Computed values

## PdMgCa (Pnma)
r2SCAN meta-GGA results
volume: 22.4 Å³ per atom

## Ba2NH (P-3m1)
r2SCANh results
volume: 23.0 Å³ per atom
expt.: Ba2NH (R-3m): volume 23.97 Å³/atom (293 K, diffraction)

## TlSeH (P21/m)
r2SCAN meta-GGA results
volume: 24.3 Å³ per atom

## Al5GaZr2 (Immm)
r2SCAN meta-GGA results
volume: 17.1 Å³ per atom